Simulation summary

* Ta2WMoN4 [Cm]: DFT (r2SCAN) density of states within about 0.2 eV of the Fermi level 0.653 states/eV per atom
* hexagonal ZnSe(101̄0) surface, 6.9 Å film: DFT (PBEsol) electron affinity 3.8 eV; vs measured: ZnSe (F-43m): electron affinity 4.09 eV (approximate value)
* rhombohedral Pb₂SeTe(112̄0) surface [R3̄m, no. 166], 4.4 Å film: BLYP electron affinity 3.1 eV
* wurtzite AlSb [P63mc], (11-20) surface, 4.4 Å film: HSE06@PBE calculated smallest direct gap 2.202 eV; vs measured: bulk AlSb (F-43m): smallest direct gap 2.22 eV
* InGaAl5As7 [P1], neutral As vacancy (site 7 of 7), 28-atom cell, from the pure elements: MACE-MPA-0 (machine-learned potential) formation energy 3.5 eV
* orthorhombic AlScGaN₃ [Imm2, no. 44]: DFT (PBE) lattice constant a 3.026 Å, lattice constant b 4.379 Å, lattice constant c 9.035 Å, density 5.096 g/cm³, mean distance to the nearest neighbour 2.085 Å, mean distance from Ga to its 6 nearest neighbours 2.157 Å
* brizziite (NaSbO₃), (101̄1) slab, 13.5 Å film: DFT (r2SCAN) electron affinity 4.4 eV
* trigonal Cr₅P₄I₄ [P3m1, no. 156], substitutional sulfur on the iodine site (3-fold site), 1 in 8: DFT (PBEsol) lattice constant a 7.208 Å, lattice constant c 5.937 Å, mean distance from the doped site to its 3 nearest neighbours 2.338 Å, change in volume per atom -0.936 %
* rhombohedral Co₄GeSi₃ [R3, no. 146], neutral antisite silicon on the cobalt sublattice (next to 6 Co, 1 Ge and 6 Si), 32-atom cell, from the pure elements: DFT (PBEsol) formation energy 3.3 eV
* tetragonal Ta₂Be(101) surface [I4/mcm, no. 140], 5.7 Å film: DFT (PBEsol) mean distance to the nearest neighbour 2.435 Å, distance between the film's outermost nuclei 4.150 Å, shortest distance between two atoms 2.348 Å
* tetradymite-type Sb2SeTe2 [R-3m], sheet, 2 layers: HSEsol ionization energy 5.0 eV
* HfO2, (100) film, about 7 Å thick, with S for the outermost O: DFT (PBEsol) mean distance to the nearest neighbour 2.165 Å, height between the outermost atoms 7.350 Å, distance from a replaced site to the nearest atom of the rest of the film 2.508 Å